Simulation summary

Calculations on GdTaC$_{2}$ (gadolinium tantalum carbide) in R$\bar{3}$m with r2SCAN meta-GGA yield a D$_{calc}$ of 11.24 g cm⁻³, an energy above the convex hull of competing phases of -13 meV atom⁻¹, an E$_{coh}$ of 7.34 eV per atom and an electronic density of states at the Fermi level N(E$_{F}$) of 0.15 per eV per atom.
With r2SCAN meta-GGA, we obtain for the Cs-Mg-Pb compound Cs$_{2}$Mg$_{5}$Pb$_{3}$ in I4/mmm a D$_{calc}$ of 5.12 g cm⁻³, an energy above the convex hull of competing phases of -26 meV atom⁻¹, an E$_{coh}$ of 2.08 eV per atom and an electronic density of states at the Fermi level N(E$_{F}$) of 0.37 per eV per atom.
With r2SCAN meta-GGA, we obtain for W2Co2NiSi in Cmcm a magnetic moment per atom of 0.5 μB/atom.
Calculations on Nd$_{3}$Ru$_{4}$Os$_{2}$P$_{6}$ (neodymium ruthenium osmium phosphide) in I$\bar{4}$m2 with r2SCAN meta-GGA yield a B$_{0}$ of 104 GPa.
Calculations on Ti$_{3}$Fe$_{5}$Si$_{2}$ (titanium iron silicide) in P4/mbm with r2SCAN meta-GGA yield a mean atomic volume of 13 Å^3/atom.
With r2SCAN meta-GGA, we obtain for Li$_{4}$InSbO$_{6}$ in C2 a D$_{calc}$ of 4.98 g cm⁻³, an energy above the convex hull of competing phases of -5 meV atom⁻¹ and an E$_{coh}$ of 4.36 eV per atom.
With r2SCAN meta-GGA, we obtain for AlVN$_{2}$ (aluminum vanadium nitride) in R$\bar{3}$m a B$_{0}$ of 274 GPa.
Calculations on KNa$_{5}$O$_{3}$ (potassium sodium oxide) in P$\bar{3}$m1 with r2SCAN meta-GGA yield a formation enthalpy of -1.3 eV per atom.
Calculations on Th2ZrPt3Sn3 in Imm2 with HSE06 hybrid DFT yield a computed bandgap of 1.1 eV.
With HSEsol, we obtain for Cs$_{2}$RbI$_{3}$ (cesium rubidium iodide) in P$\bar{3}$m1 a computed bandgap of 4.7 eV.
With r2SCAN meta-GGA, we obtain for calcium carbonate (CaCO$_{3}$) in P2$_{1}$/m a mean atomic volume of 12 Å^3/atom. Experiment gives CaCO3 (R-3c) a volume of 12.24 Å³/atom (diffraction).
Calculations on Hg$_{2}$TeBr$_{3}$ in C2/m with r2SCAN+rVV10 yield a D$_{calc}$ of 6.62 g cm⁻³ and an E$_{coh}$ of 1.78 eV per atom.
With PBEsol+DMFT at 600 K, we obtain for potassium ferrate (K$_{2}$FeO$_{4}$) in Fd$\bar{3}$m (double counting: following, kelvin: 600) a proportion of states on the magnetic ions at that gap's poorer edge of 46 %.
Calculations on PrPt2O4 in I41/a with DFT (PBE) yield a formation enthalpy of -1.5 eV per atom.
With r2SCAN meta-GGA, we obtain for CsRbP$_{3}$ (cesium rubidium phosphide) in Fmmm a mean atomic volume of 34 Å^3/atom.
With r2SCAN meta-GGA, we obtain for Ca$_{2}$CuOsO$_{6}$ (calcium copper osmium oxide) in P2$_{1}$/c a D$_{calc}$ of 6.27 g cm⁻³, an E$_{coh}$ of 5.30 eV per atom and an electronic density of states at the Fermi level N(E$_{F}$) of 0.289 per eV per atom.
Calculations on Bi2O2BrCl in P4mm with HSE06 hybrid DFT yield a computed E$_{g}$ (direct) of 3.68 eV.
With r2SCAN+rVV10, we obtain for GaRuCl7 in P-1 a maximum local magnetic moment of 1.13 Bohr magnetons, a saturation magnetization of 0.00 T and a ferromagnetic stabilization energy relative to the lowest competing magnetic order of -3 meV per magnetic atom.
With r2SCAN+rVV10, we obtain for bismuth (Bi) in Pbcm a mean atomic volume of 33 Å^3/atom. Measurements on Bi (R-3m) find a volume of 35.07 Å³/atom (78 K, diffraction).
Calculations on ilmenite-type calcium stannate with DD-r2SCANH with spin-orbit coupling yield a computed bandgap of 6.3 eV. In experiments on it, the band gap is 4.4 eV (powder, optical absorption).
With DFT (PBE), we obtain for Mo3CS3 in P63/m a D$_{calc}$ of 5.83 g cm⁻³, an energy above the convex hull of competing phases of 138 meV atom⁻¹ and an E$_{coh}$ of 5.62 eV per atom.
Calculations on CrReF$_{6}$ (chromium rhenium fluoride) in I4/mmm with r2SCAN+U yield a computed E$_{g}$ (direct) of 1.31 eV.
Calculations on Ca3Zn7Si5 in I4mm with r2SCAN meta-GGA yield a magnetic moment per atom of 0.0 μB/atom.
With r2SCAN meta-GGA, we obtain for TlAuS$_{2}$ (thallium gold sulfide) in Cmcm a computed E$_{g}$ (direct) of 0.91 eV.
With r2SCAN meta-GGA, we obtain for BaFe2SeS3 in Cm a D$_{calc}$ of 4.22 g cm⁻³, an energy above the convex hull of competing phases of 8 meV atom⁻¹ and an E$_{coh}$ of 4.38 eV per atom.
Calculations on Li$_{2}$AuAs (lithium gold arsenide) in Cmcm with HSEsol yield a computed bandgap of 0.0 eV.
Calculations on R-Nb2O5 in C2/m with HSE06 hybrid DFT yield a computed bandgap of 3.9 eV. In the lab, Nb2O5 (phase not stated) shows a band gap of 3.4 eV (n-type).
With r2SCANh, we obtain for Ra2AcNbO6 in C2/m a computed bandgap of 4.3 eV.
With r2SCAN+U, we obtain for RbFeF$_{3}$ (rubidium iron fluoride) in Cmmm a mean atomic volume of 15 Å^3/atom.
With HSEsol, we obtain for Ba$_{2}$NBr in R$\bar{3}$m a computed bandgap of 1.8 eV.
With HSE06 hybrid DFT, we obtain for NaSb (sodium antimonide) in P2$_{1}$2$_{1}$2$_{1}$ a computed bandgap of 0.8 eV. In experiments on NaSb (monoclinic, P21/c), the band gap is 0.8 eV (approximate).
Calculations on Pd$_{4}$InSb$_{12}$ (palladium indium antimonide) in Im$\bar{3}$ with r2SCAN meta-GGA yield a mean atomic volume of 26 Å^3/atom.